Calculated properties

Q: What does DFT (PBE) give for Mn3AgN (No. 115) ((001)-plane biaxial strain: -1.5%)?
A: The a is 3.945 Å, the cell length c is 3.920 Å, the crystallographic density Dx is 7.802 g/cc, the mean nearest-neighbour distance is 2.119 Å, the minimum distance from Mn to its nearest neighbors is 1.960 Å and the distance from manganese to the furthest atom in its first coordination sphere is 1.974 Å.

Task: estimate the DFT (r2SCAN) result for MgGeN2 (No. 156).
Answer: frequency of the lowest Γ-point optical mode (negative values denote imaginary frequencies) 165.7 cm^-1

Task: estimate the DFT (PBEsol) result for β-TiPt (under 9 GPa pressure).
Answer: a 3.097 Å, crystallographic density Dx 13.58 g/cc, mean nearest-neighbour distance 2.682 Å, minimum distance from Pt to its nearest neighbors 2.682 Å, distance from platinum to the furthest atom in its first coordination sphere 2.682 Å and relative volume variation -3.942 %
Measurements on TiPt (B2, Pm-3m) at ambient pressure find a = 3.192 Å.

Task: estimate the MACE-MPA-0 (machine-learned potential) result for BaSrRhO4 (No. 107).
Answer: C44 38.85 GPa

Task: estimate the SevenNet-0 (machine-learned potential) result for PbO (No. 129) (remark: doubtful: it includes the strain energy of another functional's geometry).
Answer: formation energy per atom -1.1 eV per atom
In the lab, PbO (P4/nmm) shows a formation enthalpy of -51.5 kcal/mol (litharge, 298 K).

Task: estimate the rev-vdW-DF2 result for ScBN2 (P-6m2).
Answer: frequency of the lowest Γ-point optical mode (negative values denote imaginary frequencies) -446.2 cm^-1

Q: What does DFT-LDA give for tetradymite-type Sb2SeTe2 ((0001)-plane biaxial strain: -1%) (remark: without LO-TO splitting)?
A: The top zone-centre optical mode is 184 cm^-1.
When unstrained Sb2SeTe2 (rhombohedral tetradymite-type, R-3m) is measured, the highest zone-centre phonon is 168 cm⁻¹ (300 K, polarised micro-Raman).

Task: estimate the DFT (PBE) result for LiSrN (No. 131).
Answer: average volume per atom 18 Å3/atom

Q: What does DFT (PBEsol) give for HfV (No. 187) (under 20 GPa pressure)?
A: The a is 2.824 Å, the cell length c is 4.517 Å, the crystallographic density Dx is 12.21 g/cc, the mean nearest-neighbour distance is 2.786 Å, the minimum distance from V to its nearest neighbors is 2.786 Å and the distance from vanadium to the furthest atom in its first coordination sphere is 2.824 Å.

Q: What does DFT (PBE) give for Nb2WMoO8 (No. 12) ((100)-plane biaxial strain: +0.8%)?
A: The average DOS within approximately ±0.4 eV of the Fermi level is 0.458 states/eV per atom, the spin polarisation in the vicinity of the Fermi level is -4.06 %, the largest on-site spin moment is 0.577 μB, the E_strained − E_unstrained is 1.116 meV atom⁻¹ and the direction-averaged in-plane stress σip (positive for tension) is 1.967 GPa.

Q: What does DFT (r2SCAN) give for Li5SbO (No. 216)?
A: The harmonic average of the effective mass of holes over crystal directions is 0.326 mₑ.

Task: estimate the DFT (PBE) result for HfTaC2 (No. 8) ((001)-plane biaxial strain: -2%).
Answer: average volume per atom 11 Å3/atom

Task: estimate the DFT (PBE) result for VNi2 (No. 139) (remark: without LO-TO splitting).
Answer: top zone-centre optical mode 266 cm^-1

Q: What does DFT (r2SCAN) give for ErZrC4 (No. 47)?
A: The average DOS within approximately ±0.2 eV of the Fermi level is 0.445 states/eV per atom, the spin polarisation in the vicinity of the Fermi level is -55.52 % and the largest on-site spin moment is 2.709 μB.

Q: What does SevenNet-l3i5 (machine-learned potential) give for Li2CoMn3O8 (No. 166)?
A: The average volume per atom is 10 Å3/atom.

Task: estimate the PBE+U result for Sr2NdMn3O9 (No. 15).
Answer: formation energy per atom -2.7 eV per atom

Task: estimate the DFT (r2SCAN) result for HfWMo2N4 (No. 12) ((001)-plane biaxial strain: +1%).
Answer: average DOS within approximately ±0.2 eV of the Fermi level 0.330 states/eV per atom, E_strained − E_unstrained 4.627 meV atom⁻¹ and direction-averaged in-plane stress σip (positive for tension) 7.217 GPa

Q: What does MACE-MPA-0 (machine-learned potential) give for CaPbZr2O6 (No. 123) (remark: without LO-TO splitting)?
A: The top zone-centre optical mode is 774 cm^-1.

Q: What does DFT (r2SCAN) give for In2CO (No. 156)?
A: The average volume per atom is 16 Å3/atom.

Q: What does SevenNet-0 (machine-learned potential) give for Zr3CN2 (P-3m1)?
A: The incompressibility is 237 GPa.

Q: What does PET-MAD-S 1.6 (machine-learned potential) give for In2Ga3AlP6 (No. 8)?
A: The formation energy per atom is -0.5 eV per atom.

Task: estimate the DFT (PBE) result for Fe (Fm-3m) (remark: doubtful).
Answer: average DOS within approximately ±0.2 eV of the Fermi level 1.610 states/eV per atom and Fermi velocity averaged over the Fermi surface 3.766 10⁵ m/s

Task: estimate the DFT (PBEsol) result for ordered Si0.5Ge0.5 (No. 51) ((100)-plane biaxial strain: +1.2%).
Answer: distance from germanium to the furthest atom in its first coordination sphere 2.451 Å and ε⊥ (normal to the (100) plane) -0.556 %

Q: What does DFT (PBEsol) give for RuCo2NiSi8 (No. 160) (-1% uniaxial strain parallel to [0001])?
A: The average DOS within approximately ±0.4 eV of the Fermi level is 0.326 states/eV per atom.

Task: estimate the LAK result for PdCoNi2 (No. 216).
Answer: average DOS within approximately ±0.2 eV of the Fermi level 0.809 states/eV per atom, Fermi velocity averaged over the Fermi surface 3.692 10⁵ m/s, spin polarisation in the vicinity of the Fermi level -72.93 % and largest on-site spin moment 2.197 μB

Q: What does PET-OMat-S+D3(BJ) (machine-learned potential) give for HfZrSnS6 (No. 156) (remark: without LO-TO splitting)?
A: The top zone-centre optical mode is 361 cm^-1.

Task: estimate the DFT (r2SCAN) result for YNbC2 (No. 166).
Answer: density of states at the Fermi energy 0.153 states/eV per atom and Fermi velocity averaged over the Fermi surface 5.410 10⁵ m/s

Task: estimate the DFT (PBE) result for KNaPt4Se3S3 (No. 8) (biaxially strained by +1.6% in the (001) plane, cell otherwise fixed).
Answer: conduction-band effective mass 0.41 mₑ

Task: estimate the DFT (PBE) result for NaSrP (No. 189) ((0001)-plane biaxial strain: -1%).
Answer: a 7.622 Å, cell length c 4.519 Å, crystallographic density Dx 3.103 g/cc, mean nearest-neighbour distance 3.006 Å, minimum distance from Na to its nearest neighbors 2.916 Å and distance from sodium to the furthest atom in its first coordination sphere 3.559 Å

Task: estimate the DFT (PBE) result for a 2D sheet of Pt3Se4Te2 (ε_biax = -1% in plane) (remark: doubtful).
Answer: work function Φ 4.7 eV

Q: What does SevenNet-l3i5 (machine-learned potential) give for HfVCSi (R3m) (remark: doubtful: it relaxed to a cell whose proportions differ from the given one's by over 8%)?
A: The formation energy per atom is -0.7 eV per atom.

Q: What does GFN1-xTB (tight binding) give for altaite (PbTe) (+2% uniaxial strain parallel to [001])?
A: The E_strained − E_unstrained is 11.27 meV atom⁻¹ and the uniaxial stress σ (positive in tension) is 5.728 GPa.